| Formula | Symmetry | Functional | Bulk modulus K [GPa] | measured |
|---|---|---|---|---|
| alpha-GeTe | R3m | SCAN, Reuss's bound, as under hydrostatic pressure | 39 | bulk modulus = 36.7 GPa (resonant ultrasound spectroscopy at room temperature) |